First-principles data

Crystal	Space group	Case	Theory	Remark	Result	expt.
SrCaPBr	P4/mmm	(110) facet, 12.3 Å thick	DFT (LDA)	doubtful: it includes the strain energy of another functional's geometry	surface energy σ 0.41 J m-2	-
Ga3P2As	P-4m2	V(As)× defect, supercell of 24 atoms	DFT-PBEsol	-	mean radial displacement of the defect's first coordination shell (positive outward) -0.207 Å; greatest distance moved by any host atom 0.813 Å	-
Fe2PtPd	Pmmm	(110) facet, 6.5 Å thick	DFT (LDA)	doubtful: it includes the strain energy of another functional's geometry	surface energy σ 2.44 J m-2	-
ordered Bi2S1.5Se1.5	C2/m	nanosheet, number of layers: 1	SevenNet-0+D3(BJ) (machine-learned potential)	-	cleavage energy 0.36 J m-2	-
In4Se3S	Cm	-	HSE06@PBE	-	theoretical energy gap 1.14 eV	-
PbZnTe2	P63mc	-	DFT-HSE06	-	theoretical minimum direct energy gap 1.031 eV	-
InGaSeTe	R3m	sheet, 2 layers	HSE06@PBE	-	theoretical energy gap 0.87 eV	-
W2NbS4Se2	Cm	nanosheet, number of layers: 2	r2SCAN+D3(BJ)+SOC	doubtful	DOS(E_F) 0.377 states/eV per atom	-
Al3Co	Pm-3m	-	PET-OMat-S (machine-learned potential)	-	S-wave velocity of the polycrystalline material 3.806 km/s; elastic Debye temperature θ_D 530.3 K	-
ordered Sn0.2Si0.3Ge0.5	Cm	V(Si)× defect (site 1 of 2), 30-atom supercell, referenced to the pure elements	MS2	doubtful: it includes the strain energy of another functional's geometry	defect formation enthalpy ΔH_f 2.58 eV	-
ordered BiSbSe1.5Te1.5	-	nanosheet	revTPSS	doubtful	valence band maximum below the vacuum level 5.74 eV	-
YSeH	P-6m2	N(Se) defect, 1 out of 8	DFT-PBE	doubtful: the moment doesn't fit the electron count, so bands are partly filled on this k-mesh	theoretical widest gap in the density of states around E_F 1.434 eV; theoretical HOMO-LUMO gap 0.000 eV	-
TiW6	C2/m	(110) facet, 13.0 Å thick	DFT (LDA)	-	electronic density of states near the Fermi level (within about 0.2 eV) 0.722 states/eV per atom	-
Y2PtZn	P4/mmm	-	DFT-PBE	-	electronic density of states near the Fermi level (within about 0.4 eV) 0.622 states/eV per atom	-
WReS4	Cm	-	DFT (LDA)	-	electronic density of states near the Fermi level (within about 0.2 eV) 0.425 states/eV per atom	-
RuCo3Al4	P4/mmm	Co(Al)× defect (14-fold site), supercell of 32 atoms	DFT-PBEsol	-	electronic density of states near the Fermi level (within about 0.4 eV) 0.606 states/eV per atom; spin polarization P close to the Fermi level -7.73 %	-
rock salt yttrium nitride	Fm-3m	-	PET-MAD-S 1.6 (machine-learned potential)	-	mean atomic volume 14.8 Å³/atom	volume = 14.50 Å³/atom (diffraction)
TiVCo2Si2	P21/m	-	DFT (LDA)	-	electronic density of states near the Fermi level (within about 0.4 eV) 0.739 states/eV per atom	-
TiWAsP	Imm2	-	DFT-PBEsol	-	heat of formation -0.71 eV atom⁻¹	-
BaCoNiAs2	I-4m2	-	DFT-PBEsol	-	mean atomic volume 19.2 Å³/atom	-
SnSSe	P3m1	-	PBE+D3	-	mean atomic volume 25.1 Å³/atom	-
ordered W0.5Mo0.5VO5	P-4	nanosheet, number of layers: 2	PBE+D3(BJ)	-	maximum local spin moment 0.901 Bohr magnetons	-
zinc blende aluminum arsenide	-	(110) facet, 12.2 Å thick	PBE0@PBE	-	valence band maximum below the vacuum level 6.10 eV	AlAs (F-43m): ionisation energy = 6 eV
CoNiSi2	P21	Ni(Co)× defect, 32-atom supercell, referenced to the pure elements	DFT-PBE	-	defect formation enthalpy ΔH_f 0.37 eV	-